First-principles data

| compound | space group | system | functional | remark | result | observed |
|---|---|---|---|---|---|---|
| KGaOTe | Pmm2 | - | LDA | - | average DOS within approximately ±0.2 eV of the Fermi level 0.191 states/eV per atom; Fermi-surface average of vF 9.431 10⁵ m/s | - |
| Y3O4At | P4/mmm | in the La3O4At lattice | PBEsol | - | photon energy at which the absorption coefficient reaches 10 μm⁻¹ 3.058 eV; reflectance at 589 nm 20.27 %; refractive index at 589 nm 2.637; k at 589 nm 0.032; refractive index at 193 nm 1.958; k at 193 nm 1.372 | - |
| V2Co4PtGeSi4 | I4mm | - | MACE-MPA-0 (machine-learned potential) | - | volume 12 Å3/atom | - |
| Y3AlO6 | R3 | under 12 GPa pressure | r2SCAN | - | CBM effective mass 0.75 m0 | - |
| YCo | Cmcm | -1% uniaxial strain along [100] | r2SCAN | - | theoretical energy gap 0.0 eV | - |
| CsTiI3 | P63/mmc | (10-10) in-plane biaxial strain of +1% | LDA | - | theoretical energy gap 0.0 eV | - |
| Sr2Mn4Si3Ge | Amm2 | - | HSEsol | - | average DOS within approximately ±0.2 eV of the Fermi level 0.388 states/eV per atom; spin polarization P close to the Fermi level 3.25 %; largest local spin magnetic moment μ_spin 3.596 μ_B | - |
| Mn2HfWO8 | Cmmm | - | PBEsol | without LO-TO splitting | maximum zone-center phonon frequency (no LO-TO splitting) 770 cm⁻¹ | - |
| AgYPo2 | Fd-3m | - | r2SCAN | - | hole conductivity effective mass (directional harmonic mean) 0.330 m0; energy relative to the R-3m ordering 0.528 meV/atom | - |
| NaCd2InSe4 | I-42m | in the AgCd2InSe4 lattice | evGW@r2SCAN | - | theoretical energy gap 2.5 eV | - |
| C28H16N2 | C2/c | - | HSE06+D3(BJ) | doubtful: the cell isn't fully relaxed | theoretical energy gap 2.2 eV | - |
| C10H8P3O6V | C2 | - | LDA | doubtful | hole conductivity effective mass (directional harmonic mean) 3.963 m0 | - |
| bismuth oxyselenide (Bi2O2Se) | I4/mmm | uniaxial strain ∥ [100]: +1.5% | PBEsol+D3(BJ) | doubtful: the gap is so narrow that the bands may be inverted | CBM effective mass 0.16 m0 | unstrained Bi2O2Se (I4/mmm): electron mass = 0.37 m_e (along c) |
| BaZrP2 | P4/nmm | - | HSE06 | - | theoretical energy gap 0.0 eV | - |
| RuCrSb2 | Pmc21 | moments alternating up-down-up-down | WC | - | magnetic moment per atom 0.0 μB/atom | - |
| NbTa8 | I4/mmm | - | r2SCAN | - | volume 18 Å3/atom | - |